formula	symmetry	case	method	remark	result	expt.
NiTlSe	C2/m	-	HSE06 hybrid DFT	doubtful: it relaxed to a cell whose proportions differ from the given one's by over 8%	energy of formation -0.32 eV per atom	-
IrCo$_3$Ni	Imm2	+2% biaxial strain in the (010) plane	SOGGA	-	density of states within about 0.4 eV of the Fermi level 1.327 states/eV per atom; largest spin moment on one atom 1.654 μB	-
CrTi3C2N2	P3m1	on the lattice of CrMo3C2N2	TASK	-	density of states within about 0.2 eV of the Fermi level 0.396 states/eV per atom	-
In$_2$Al$_2$PSb$_3$	P$\bar{4}$m2	-	PET-OMat-S (machine-learned potential)	-	elastic constant C44 32.67 GPa; Poisson's ratio (Hill average) 0.276; Vickers hardness (empirical estimate) 3.806 GPa; longitudinal speed of sound in a polycrystal 4.213 km/s; transverse speed of sound in a polycrystal 2.342 km/s; elastic Debye temperature 248.0 K	-
antiperovskite Sr$_3$SnO	Pm$\bar{3}$m	-	r2SCAN meta-GGA	-	longitudinal speed of sound in a polycrystal 4.572 km/s; transverse speed of sound in a polycrystal 2.853 km/s; elastic Debye temperature 310.9 K	-
Cs3RbNa2BiAs	P3m1	-	WC	-	volume 40.6 Å³ per atom	-
1T-NbSe$_2$	P$\bar{3}$m1	-1.2% uniaxial strain along [1-100]	GFN1-xTB (tight binding)	-	density of states within about 0.2 eV of the Fermi level 1.192 states/eV per atom; mean Fermi velocity 2.123 10⁵ m/s; energy relative to the unstrained cell 0.295 meV/atom; uniaxial stress, positive in tension -0.624 GPa	-
K$_4$HgP$_2$	R$\bar{3}$m	-0.5% biaxial strain in the (11-20) plane	DFT-LDA	-	volume 32.8 Å³ per atom	unstrained K4HgP2 (R-3m): volume = 35.78 Å³/atom (diffraction)